Calculated properties

Crystal	Symmetry	System	Method	Remark	Result	expt.
O6ScY3	R3, no. 146	-	hybrid DFT (HSE06)	-	theoretical least direct gap 6.26 eV	-
H3RbS2	Cmc2_1, no. 36	-	r²SCAN+D3	-	magnetic moment 0.00 μB per atom	-
AlGaTh	P6_3/mmc, no. 194	-	DFT (r2SCAN)	-	formation energy -0.64 eV per atom	-
GeIrTh	Pnma, no. 62	compare: mixture	LDA against the same mixture	-	energy in LDA above the mixture of its competing phases -20 meV per atom	-
BiFeO3	P31c, no. 159	-	r²SCAN+U	-	formation energy -1.48 eV per atom	-
Ge2K5NiO8	Cc, no. 9	-	r²SCAN+U	-	volume 18.2 Å³ per atom	-
La2NiO6Rh	C2/m, no. 12	-	r²SCAN+U	the magnetic order is undecided	largest atomic moment 1.67 μB; magnetisation 0.29 T; size of the spin polarisation at Fermi level 95 %; lead of parallel spins over the best other order 3 meV per magnetic atom	-
Ba3H12Ir2	P-3m1, no. 164	-	DFT (r2SCAN)	-	Bader charge of H -0.39 e	-
As2BaF12	P-4m2, no. 115	-	r²SCAN+rVV10	-	density 3.61 g/cm³; energy above competing phases 23 meV/atom; cohesive energy 4.02 eV/atom	-
Ag2Se4W	I-42m, no. 121	-	r²SCAN+rVV10	-	formation energy -0.23 eV per atom	-
YbVO4	Cmcm	-	the free ion's multiplets	-	free f ion's effective moment at 300 K 4.5 μB	-
BaAlGeBi	I4/mmm	-	DFT-PBE	-	density 6.24 g/cm³; energy above competing phases 22 meV/atom; cohesive energy 3.38 eV/atom; states at Fermi level 0.26 per eV per atom	-
BeH2	P3_221, no. 154	-	hybrid DFT (HSE06)	-	theoretical least direct gap 7.54 eV; density 0.80 g/cm³	BeH2 (amorphous): density = 0.65 g/cm³ (298 K)
LiGaSn	P63mc	-	r²SCAN with spin-orbit coupling	-	mean spin splitting at the Fermi level in r2SCAN 16 meV	-
IrOsSi2Th	P4/nmm, no. 129	-	DFT (r2SCAN)	-	density 12.81 g/cm³; energy above competing phases 13 meV/atom; cohesive energy 7.09 eV/atom; states at Fermi level 0.48 per eV per atom	-
LaIrC2	P41	-	DFT (r2SCAN)	-	volume 15.2 Å³ per atom	-
CuO5Sr2Ti	P4/mmm, no. 123	-	DFT (r2SCAN)	-	volume 12.8 Å³ per atom	-
S3ScTm	R32, no. 155	-	DFT (r2SCAN)	-	formation energy -2.27 eV per atom	-
spinel Al2CdO4	-	-	DFT-PBE	-	magnetic moment 0.00 μB per atom	-
K2O4Pd3	Fddd, no. 70	-	r²SCAN+rVV10	-	density 5.20 g/cm³; energy above competing phases 92 meV/atom; cohesive energy 3.85 eV/atom	-
BaFInO2	P-6m2, no. 187	-	DFT (r2SCAN)	-	formation energy -2.45 eV per atom	-
Cs4Pb4Sn5	I4mm, no. 107	-	r²SCAN with spin-orbit coupling	-	band gap by r2SCAN with spin-orbit coupling 1.30 eV	-
GaNb2Ni3	P6_3/mmc, no. 194	-	DFT-PBE	-	shear modulus 88 GPa; Young's modulus 229 GPa	-
IrK4O5	I4, no. 79	-	DFT (r2SCAN)	-	density 4.09 g/cm³; cohesive energy 3.82 eV/atom	-
Cu2Li4S3	Fmmm, no. 69	-	r²SCAN+rVV10	-	theoretical band gap 1.69 eV	-
As2Sc2Se2Zr	P6_3/mmc, no. 194	-	r²SCAN+rVV10	-	magnetic moment 0.00 μB per atom	-
K2CuVSe4	Fddd	-	DFT-PBE	-	formation energy -0.91 eV per atom	-
Fe4Ge4Zr3	Immm, no. 71	-	DFT (r2SCAN)	-	formation energy -0.48 eV per atom	-
B2Be5	I4_1/amd, no. 141	-	DFT-PBE	-	theoretical band gap 0.00 eV	-
KSb2Zn	P4/nmm, no. 129	-	r²SCAN+rVV10	-	density 4.96 g/cm³; cohesive energy 2.38 eV/atom; states at Fermi level 0.218 per eV per atom	-
Hf2Ni8Be9	R-3m	-	DFT (r2SCAN)	-	volume 10.1 Å³ per atom	-
Al2Se3	Cc, no. 9	-	HSEsol	-	theoretical least direct gap 2.92 eV; density 3.94 g/cm³; energy above competing phases 29 meV/atom	band gap = 3.1 eV, density = 3.91 g/cm³ (monoclinic)